Calculated properties

At the r2SCAN+SOC level, Ta12RhAuSb2 (Pmm2) (-0.8% biaxial strain parallel to (001)) shows a cell volume per atom of 17.6 Å³/atom. At the PBEsol level, Sr2HfIrO6 (C2/m) (pressure: 10 GPa) shows a cell volume per atom of 12.2 Å³/atom. According to r²SCAN, Al5N4P (I-4m2) has a cell volume per atom of 12.0 Å³/atom. At the PET-OMAD-S (machine-learned potential) level, HfTi2N2 (Immm) shows a cell volume per atom of 12.0 Å³/atom. According to r2SCAN+D3(BJ), Hf2VTe6 (C2/m) has a cell volume per atom of 29.9 Å³/atom. According to PBEsol, BaMgSeSO8 (R3) (pressure: 10 GPa) has a cell volume per atom of 11.5 Å³/atom. At the MACE-MPA-0 (machine-learned potential) level, HfZrCu2Ga2 (P-6m2) (uniaxial [0001] strain of +1%) shows a cell volume per atom of 16.5 Å³/atom. According to r²SCAN, Ga2TaBiO8 (Cmmm) (pressure: 6 GPa) has a cell volume per atom of 11.0 Å³/atom. According to PET-MAD-S 1.6+D3(BJ) (machine-learned potential), C8H16N2O8S2 (P-1) (uniaxial [001] strain of -0.5%) has a cell volume per atom of 8.9 Å³/atom. As measured, unstrained C8H16N2O8S2 (P-1) has a volume of 9.32 Å³/atom (295 K, diffraction). At the r2SCAN+rVV10 level, ScBi2Se4 (R-3m) shows a cell volume per atom of 26.4 Å³/atom. According to r2SCAN+rVV10, Ge2Ga2Te5 (P-3m1) (+1% biaxial strain in the (0001) plane) has a cell volume per atom of 27.1 Å³/atom. At the PBEsol level, CuMo8 (I4/mmm) shows a cell volume per atom of 15.0 Å³/atom.